## Sc5PSe4 (space group I4/m)
SevenNet-l3i5 (machine-learned potential) results
remark: without LO-TO splitting
highest phonon wavenumber at q = 0 (without LO–TO splitting): 350 1/cm

## wurtzite LiBr (space group P63mc), at 3 GPa
GGA-PBEsol results
remark: without LO-TO splitting
highest phonon wavenumber at q = 0 (without LO–TO splitting): 383 1/cm
measured: LiBr (Fm-3m): highest zone-centre phonon 170 cm⁻¹ (film, far-infrared transmission)